Calculated properties

NaMo3Te3 (space group P63/m) by r2SCAN+rVV10 => net magnetization 0.0 Bohr magnetons per atom
monoclinic CaMgGe2O6 (space group C2/c, #15) by DFT-r2SCAN => G 59 GPa, Young modulus 149 GPa
Sc2Rh3Si2 (space group Ibam) by DFT-r2SCAN => theoretical density 7.02 g/cm³, E_compound − E_competing phases 74 meV atom⁻¹, cohesive energy of the solid 5.85 eV per atom, DOS at the Fermi level 0.59 per eV per atom
orthorhombic Mg5Sc2O8 (space group Immm, #71) by DFT-r2SCAN => theoretical density 3.60 g/cm³, cohesive energy of the solid 5.77 eV per atom
cubic K3AsO3 (space group P2_13, #198) by r2SCAN+rVV10 => E_f -1.8 eV per atom
monoclinic K2Dy2Cu4Sc2S9 (space group C2/m, #12) by DFT-r2SCAN (remark: 4f moments left out) => net magnetization 0.0 Bohr magnetons per atom
tetragonal Hf4PdAu (space group P4/mmm, #123) by DFT-r2SCAN => G 56 GPa, Young modulus 149 GPa
rhombohedral KHfTi2N4 (space group R3m, #160) by DFT-r2SCAN => theoretical density 6.43 g/cm³, cohesive energy of the solid 6.03 eV per atom, DOS at the Fermi level 0.315 per eV per atom
trigonal GaGe2Si15Te2 (space group P-3m1, #164) by r2SCAN+D4 => E_f 0.0 eV per atom
Tl2TeO3 (space group P-1) by DFT-r2SCAN => E_f -1.0 eV per atom
orthorhombic CaGdLuO4 (space group Pnma, #62) by PBEsol ΔSCF, scaled to measurement => estimated energy of the first Ce³⁺ 4f–5d absorption band 2.52 eV
monoclinic GdTa3O9 (space group P2_1/m, #11), (102) surface by DFT-r2SCAN => surface energy γ 1.1 J/m^2
MnP-type NiSi (space group Pnma), (011) surface, no spin by DFT-r2SCAN => work function φ 4.8 eV; vs experimental value: NiSi (Pnma): work function 4.82 eV
Zr7TiNi8BAs7 (space group Pm) by DFT-PBEsol => theoretical density 8.10 g/cm³, E_compound − E_competing phases 41 meV atom⁻¹, DOS at the Fermi level 0.53 per eV per atom
tetragonal LiTlCa2O4 (space group I4/mmm, #139) by r2SCAN+rVV10 => theoretical density 5.73 g/cm³, E_compound − E_competing phases 30 meV atom⁻¹, cohesive energy of the solid 4.75 eV per atom
SmPd2Pb (space group P63/mmc), (10-12) surface, another cut by DFT-r2SCAN => surface energy γ 1.1 J/m^2